Simulation summary

MACE-MPA-0 (machine-learned potential) run on TiCoPtRu [Pmmm] finished: VRH shear modulus G = 105.5 GPa, Hill-averaged Young's modulus = 273.1 GPa, Poisson's ratio from the Hill-averaged bulk and shear moduli = 0.294, longitudinal wave speed c_L in a polycrystal = 5.474 km/s, transverse wave speed c_T in a polycrystalline solid = 2.956 km/s, θ_D from elastic constants = 409.0 K
PBE run on ordered Sn0.5Si0.5O2 [F-43m, cubic] finished: VRH shear modulus G = 22.26 GPa, Hill-averaged Young's modulus = 62.34 GPa, elastic modulus C11 = 118.8 GPa, elastic modulus C12 = 96.68 GPa, elastic modulus C44 = 35.46 GPa
PBE+D3 run on In3As2P [P3m1] (remark: doubtful) finished: VRH shear modulus G = 25.17 GPa, Hill-averaged Young's modulus = 65.49 GPa, elastic modulus C11 = 93.27 GPa, elastic modulus C12 = 40.30 GPa, elastic modulus C13 = 30.81 GPa, elastic modulus C33 = 103.8 GPa
PBEsol+D3(BJ) run on ordered In0.75Ga0.25P [P-43m, cubic] finished: VRH shear modulus G = 35.62 GPa, Hill-averaged Young's modulus = 92.02 GPa, elastic modulus C11 = 104.8 GPa, elastic modulus C12 = 58.07 GPa, elastic modulus C44 = 47.27 GPa
GFN1-xTB (tight binding) run on Si5Ge3Sn2 [R3m] finished: VRH shear modulus G = 31.07 GPa, Hill-averaged Young's modulus = 81.48 GPa, elastic modulus C11 = 116.3 GPa, elastic modulus C12 = 50.38 GPa, elastic modulus C13 = 44.48 GPa, elastic modulus C33 = 136.5 GPa
PET-MAD-S 1.6 (machine-learned potential) run on C2InV [R3m, rhombohedral] finished: VRH shear modulus G = 44.59 GPa, Hill-averaged Young's modulus = 121.3 GPa, elastic modulus C11 = 229.5 GPa, elastic modulus C12 = 124.6 GPa, elastic modulus C13 = 93.62 GPa, elastic modulus C33 = 221.8 GPa
rigid-ion Morse (force field) run on BaSrZr2O6 [I-42m] finished: VRH shear modulus G = 97.78 GPa, Hill-averaged Young's modulus = 243.2 GPa, elastic modulus C11 = 252.6 GPa, elastic modulus C12 = 99.48 GPa, elastic modulus C13 = 87.89 GPa, elastic modulus C33 = 387.3 GPa
SevenNet-l3i5 (machine-learned potential) run on ScGaN2 [P4/mmm] finished: VRH shear modulus G = 119.5 GPa, Hill-averaged Young's modulus = 300.8 GPa, elastic modulus C11 = 388.8 GPa, elastic modulus C12 = 106.5 GPa, elastic modulus C13 = 141.6 GPa, elastic modulus C33 = 318.1 GPa
optB88-vdW run on tetragonal tungstic oxide [P4/nmm, tetragonal] finished: VRH shear modulus G = 95.72 GPa, Hill-averaged Young's modulus = 241.4 GPa, elastic modulus C11 = 340.6 GPa, elastic modulus C12 = 194.3 GPa, elastic modulus C13 = 88.82 GPa
PET-MAD-S 1.6 (machine-learned potential) run on YIn2N3 [P-3m1] finished: VRH shear modulus G = 95.76 GPa, Hill-averaged Young's modulus = 241.2 GPa, elastic modulus C11 = 322.3 GPa, elastic modulus C12 = 103.9 GPa, elastic modulus C13 = 82.72 GPa, elastic modulus C33 = 322.2 GPa
r²SCAN run on PbFCl-type LaOI [P4/nmm] finished: VRH shear modulus G = 17.09 GPa, Hill-averaged Young's modulus = 41.02 GPa, elastic modulus C11 = 99.94 GPa, elastic modulus C12 = 21.25 GPa, elastic modulus C13 = 8.42 GPa
PET-OMAD-S (machine-learned potential) run on Al2NbRu4Ti [P4/mmm, tetragonal] finished: VRH shear modulus G = 111.8 GPa, Hill-averaged Young's modulus = 285.8 GPa, elastic modulus C11 = 362.1 GPa, elastic modulus C12 = 149.0 GPa, elastic modulus C13 = 133.0 GPa, elastic modulus C33 = 380.0 GPa
MACE-MPA-0+D3(BJ) (machine-learned potential) run on As3Ga2In2N [Pm, monoclinic] finished: VRH shear modulus G = 26.01 GPa, Hill-averaged Young's modulus = 68.99 GPa
MACE-MPA-0 (machine-learned potential) run on niobium(IV) carbide [Fm-3m, cubic], on the lattice of VC finished: VRH shear modulus G = 298.5 GPa, Hill-averaged Young's modulus = 781.2 GPa, elastic modulus C11 = 1418 GPa, elastic modulus C12 = 310.5 GPa, elastic modulus C44 = 192.3 GPa, Poisson's ratio from the Hill-averaged bulk and shear moduli = 0.308; vs observed: unstrained NbC (B1, Fm-3m): shear modulus = 188 GPa (300 K); unstrained NbC (cubic, Fm-3m): Young's modulus = 500 GPa (300 to 700 K); unstrained NbC (fcc, Fm-3m): Poisson's ratio = 0.21
PET-OMat-S (machine-learned potential) run on Ag3Cu3Ni2 [P-6m2, hexagonal] finished: VRH shear modulus G = 23.60 GPa, Hill-averaged Young's modulus = 66.21 GPa, elastic modulus C11 = 156.7 GPa, elastic modulus C12 = 131.6 GPa, elastic modulus C13 = 59.57 GPa, elastic modulus C33 = 207.1 GPa
MACE-MPA-0 (machine-learned potential) run on HfO8SiSn2 [Cmmm, orthorhombic] finished: VRH shear modulus G = 106.6 GPa, Hill-averaged Young's modulus = 270.8 GPa, Poisson's ratio from the Hill-averaged bulk and shear moduli = 0.270, longitudinal wave speed c_L in a polycrystal = 6.973 km/s, transverse wave speed c_T in a polycrystalline solid = 3.914 km/s, θ_D from elastic constants = 576.7 K
PET-OMat-S (machine-learned potential) run on AlGaInN3 [P3m1, trigonal] finished: VRH shear modulus G = 120.2 GPa, Hill-averaged Young's modulus = 298.7 GPa, elastic modulus C11 = 397.2 GPa, elastic modulus C12 = 120.8 GPa, elastic modulus C13 = 65.83 GPa, elastic modulus C33 = 440.5 GPa
MACE-MPA-0 (machine-learned potential) run on CuNi2Rh [Cmmm, orthorhombic] finished: VRH shear modulus G = 89.89 GPa, Hill-averaged Young's modulus = 233.9 GPa, Poisson's ratio from the Hill-averaged bulk and shear moduli = 0.301, longitudinal wave speed c_L in a polycrystal = 5.711 km/s, transverse wave speed c_T in a polycrystalline solid = 3.048 km/s, θ_D from elastic constants = 440.6 K
MACE-MPA-0 (machine-learned potential) run on Al3O6Y [R3, rhombohedral] finished: VRH shear modulus G = 97.00 GPa, Hill-averaged Young's modulus = 247.6 GPa, elastic modulus C11 = 359.4 GPa, elastic modulus C12 = 151.3 GPa, elastic modulus C13 = 91.17 GPa, elastic modulus C33 = 294.0 GPa
PET-OMat-S (machine-learned potential) run on IrMnPb2Y2 [P-4m2, tetragonal] finished: VRH shear modulus G = 27.36 GPa, Hill-averaged Young's modulus = 72.66 GPa, elastic modulus C11 = 103.5 GPa, elastic modulus C12 = 42.53 GPa, elastic modulus C13 = 53.89 GPa, elastic modulus C33 = 134.6 GPa
PET-MAD-S 1.6 (machine-learned potential) run on BaF2I2Mg [Cm, monoclinic] finished: VRH shear modulus G = 10.95 GPa, Hill-averaged Young's modulus = 29.12 GPa, Poisson's ratio from the Hill-averaged bulk and shear moduli = 0.329, longitudinal wave speed c_L in a polycrystal = 3.073 km/s, transverse wave speed c_T in a polycrystalline solid = 1.551 km/s, θ_D from elastic constants = 171.4 K
revPBE run on As2K4Zn [R-3m, rhombohedral] finished: VRH shear modulus G = 7.91 GPa, Hill-averaged Young's modulus = 20.63 GPa, elastic modulus C11 = 31.29 GPa, elastic modulus C12 = 11.43 GPa, elastic modulus C13 = 7.91 GPa
PBEsol run on ordered Cd0.25Zn0.75Se [P-43m, cubic] finished: VRH shear modulus G = 24.20 GPa, Hill-averaged Young's modulus = 64.17 GPa, elastic modulus C11 = 81.40 GPa, elastic modulus C12 = 51.37 GPa, elastic modulus C44 = 33.33 GPa
MACE-MPA-0 (machine-learned potential) run on ordered ScGa0.5Al0.5O3 [R3, rhombohedral] finished: VRH shear modulus G = 87.38 GPa, Hill-averaged Young's modulus = 224.7 GPa, elastic modulus C11 = 336.1 GPa, elastic modulus C12 = 156.0 GPa, elastic modulus C13 = 97.03 GPa, elastic modulus C33 = 240.8 GPa
CHGNet 0.3.0 (machine-learned potential) run on VFe [Pm-3m] finished: VRH shear modulus G = 29.51 GPa, Hill-averaged Young's modulus = 84.74 GPa, elastic modulus C11 = 258.4 GPa, elastic modulus C12 = 200.1 GPa, elastic modulus C44 = 29.76 GPa, Poisson's ratio from the Hill-averaged bulk and shear moduli = 0.436; vs observed: shear modulus = 65.6 GPa (ultrasonic pulse-echo)
PET-OMat-S (machine-learned potential) run on body-centered tetragonal zinc(II) oxide finished: VRH shear modulus G = 34.99 GPa, Hill-averaged Young's modulus = 95.68 GPa, elastic modulus C11 = 145.2 GPa, elastic modulus C12 = 94.34 GPa, elastic modulus C13 = 102.7 GPa, elastic modulus C33 = 213.5 GPa; vs observed: ZnO (P63mc): shear modulus = 45.5 GPa (298 K, isotropic average from single-crystal elastic constants), Young's modulus = 123.5 GPa (bulk reference value, conventional grain size)
PET-OMAD-S (machine-learned potential) run on ordered Y3Sc0.5Al0.5N4 [R-3m, rhombohedral] finished: VRH shear modulus G = 108.9 GPa, Hill-averaged Young's modulus = 270.3 GPa, elastic modulus C11 = 314.6 GPa, elastic modulus C12 = 112.6 GPa, elastic modulus C13 = 96.04 GPa, elastic modulus C33 = 327.3 GPa
LDA run on Ca6SnGeO2 [P4/mmm] (remark: doubtful) finished: VRH shear modulus G = 50.64 GPa, Hill-averaged Young's modulus = 120.6 GPa, elastic modulus C11 = 135.2 GPa, elastic modulus C12 = 24.19 GPa, elastic modulus C13 = 34.42 GPa, elastic modulus C33 = 127.6 GPa
PBEsol run on ordered ZnGa0.5Al1.5O4 [R-3m, rhombohedral] finished: VRH shear modulus G = 97.84 GPa, Hill-averaged Young's modulus = 252.0 GPa, elastic modulus C11 = 346.8 GPa, elastic modulus C12 = 126.8 GPa, elastic modulus C13 = 112.7 GPa
PET-MAD-S 1.6 (machine-learned potential) run on cubic strontium titanium oxide [Pm-3m, cubic] finished: VRH shear modulus G = 115.0 GPa, Hill-averaged Young's modulus = 283.4 GPa, elastic modulus C11 = 332.4 GPa, elastic modulus C12 = 98.22 GPa, elastic modulus C44 = 113.6 GPa, Poisson's ratio from the Hill-averaged bulk and shear moduli = 0.232; vs observed: shear modulus = 116.8 GPa, Young's modulus = 285 GPa, C11 = 318.1 GPa (single crystal, 293 K, ultrasonic), C12 = 102.5 GPa (single crystal, 293 K, ultrasonic), C44 = 121.5 GPa (cubic, single crystal, 298 K, adiabatic), Poisson's ratio = 0.226 (perovskite, 298 K, Hill average of single-crystal elastic constants, ultrasonic pulse)
SevenNet-l3i5 (machine-learned potential) run on BiFeRu2 [Fm-3m, cubic] finished: VRH shear modulus G = 4.49 GPa, Hill-averaged Young's modulus = 13.34 GPa, elastic modulus C11 = 171.8 GPa, elastic modulus C12 = 151.4 GPa, elastic modulus C44 = 2.40 GPa, Poisson's ratio from the Hill-averaged bulk and shear moduli = 0.486
PET-OMAD-S (machine-learned potential) run on HfMoN [P3m1, trigonal] finished: VRH shear modulus G = 92.05 GPa, Hill-averaged Young's modulus = 243.6 GPa, elastic modulus C11 = 393.2 GPa, elastic modulus C12 = 125.5 GPa, elastic modulus C13 = 157.5 GPa, elastic modulus C33 = 398.0 GPa